How well do first-principles methods describe C13H8Cl2O (C2/c)?

### Volume
| source | value | notes |
|---|---|---|
| r2SCAN+rVV10 | 10.83 Å³/atom | calculated |
| lab | 11.37 Å³/atom | 164 K, diffraction |